DFT results

PBE linear response, mean field run on Mn2Ni4GaGe (R-3m), transition: Curie finished: mean-field Curie temperature by linear response = 479 K
HSE06 run on Sr2CaTeO6 (P21/c) finished: theoretical band gap = 5.39 eV; vs measured: band gap = 3.75 eV (monoclinic double perovskite, ceramic, UV-vis diffuse reflectance)
r²SCAN run on Al2NiPt2 (P4/m) (remark: the magnetic order is undecided) finished: largest atomic moment = 0.57 μB, magnetisation = 0.05 T, size of the spin polarisation at Fermi level = 23 %, lead of parallel spins over the best other order = 0.0 meV per magnetic atom
PBE run on Ba3Li4Sb4 (Immm) finished: formation energy = -0.91 eV per atom
r²SCAN run on δ-phosphorus(V) nitride finished: volume = 7.7 Å³ per atom; vs measured: P3N5 (Imm2): volume = 9.25 Å³/atom (diffraction)
r²SCAN run on Sb4V5 (I4/m) finished: volume = 20.5 Å³ per atom
r2SCAN+U run on CsF8Ni2 (P2/m) finished: density = 3.75 g/cm³, energy above competing phases = 35 meV/atom
r²SCAN run on Al3Fe4W (I4/mmm) finished: magnetic moment = 0.00 μB per atom
PBE run on fluorite-type yttrium(II) hydride finished: volume = 11.8 Å³ per atom; vs measured: volume = 12.02 Å³/atom (diffraction)
r2SCAN+rVV10 run on Ta7Co4B7Te2 (Cm) finished: formation energy = -0.57 eV per atom
DD-r2SCANH with spin-orbit coupling run on CsCl-type CsI (Pm-3m) finished: theoretical band gap = 6.13 eV; vs measured: band gap = 6.2 eV
r²SCAN run on anhydrous calcium sulfate (P42nm), without spin polarization finished: theoretical least direct gap = 5.47 eV
r²SCAN run on MoNa4O4 (C2/m) finished: density = 3.15 g/cm³, energy above competing phases = 44 meV/atom, cohesive energy = 4.15 eV/atom
r²SCAN run on Li2NiSi3 (R-3m) finished: formation energy = -0.24 eV per atom
HSE06 run on Rb2MnF5 (P4/mmm) finished: theoretical least direct gap = 4.11 eV, density = 3.39 g/cm³
r²SCAN run on Cs2NaSb3 (C2) finished: magnetic moment = 0.00 μB per atom
r²SCAN run on CsMoP2Te7 (C2) finished: density = 4.61 g/cm³, energy above competing phases = 226 meV/atom, cohesive energy = 2.78 eV/atom
r²SCAN run on NaO3Ru (R-3c) finished: largest atomic moment = 1.29 μB, magnetisation = 0.00 T, lead of parallel spins over the best other order = -171 meV per magnetic atom
r2SCAN with spin-orbit coupling in second variation run on SrAcCrO4 (I4mm) finished: orbital moment of the most magnetic atom in r2SCAN = -0.026 μB
r²SCAN run on Cu6InO8Cl (Fm-3m) finished: magnetic moment = 0.25 μB per atom
HSE06 run on KAlH4 (P4/nbm) finished: magnetic moment = 0.00 μB per atom
r2SCAN+U run on BCo3O5 (P2/m) finished: magnetic moment = 0.89 μB per atom
r²SCAN run on CoB2O4 (I-4) finished: largest atomic moment = 2.49 μB, magnetisation = 0.00 T, lead of parallel spins over the best other order = -6 meV per magnetic atom
r2SCAN+rVV10 run on H2O5Si2 (Ccc2) finished: formation energy = -2.35 eV per atom; vs measured: H2O5Si2 (phase not stated): formation enthalpy = -499.2 kcal/mol (298 K)